DFT results

Q: What does r²SCAN+SOC give for rhombohedral Sr₂PdCu (R3m, rhombohedral)?
A: The electronic density of states near the Fermi level (within about 0.2 eV) is 0.652 states/eV per atom and the mean Fermi velocity ⟨v_F⟩ is 4.905 10⁵ m/s.

Q: What does DFT-r2SCAN give for Pd3IrGeSi3 (R3)?
A: The softest optical mode frequency at q = 0 (negative if unstable) is 76.18 cm^-1.

Task: estimate the HISS result for cubic YLaPdCu (F-43m, cubic).
Answer: second-order elastic constant C44 15.86 GPa, isotropic Poisson ratio (VRH) 0.363, longitudinal sound speed in the polycrystalline material 3.720 km/s, transverse sound velocity v_t of the polycrystalline aggregate 1.727 km/s and Θ_D (elastic) 202.3 K

Task: estimate the DFT-PBEsol result for tetragonal SrAg₂PbS₄ (I-42m, tetragonal).
Answer: formation energy from the elements -0.63 eV atom⁻¹

Q: What does DFT-PBEsol give for hexagonal Mg₂CoSn (P6₃/mmc, hexagonal)?
A: The bulk elastic modulus is 80 GPa.

Task: estimate the optPBE-vdW result for MoNi3 (Pmmn).
Answer: volume per atom 12.0 Å³ per atom
As measured, it has a volume of 11.90 Å³/atom (diffraction).

Q: What does DFT-PBEsol give for chalcopyrite ZnGeP2 (I-42d) (+1% biaxial strain in the (110) plane, other dimensions held) (remark: doubtful)?
A: The ε_s is 14.2.
Experimentally, unstrained ZnGeP2 (chalcopyrite, I-42d) has a static permittivity of 11.48.

Task: estimate the DFT-PBEsol result for MgCd2HgSe4 (P3m1) (remark: without LO-TO splitting).
Answer: highest-frequency Γ mode without LO–TO splitting 282 cm^-1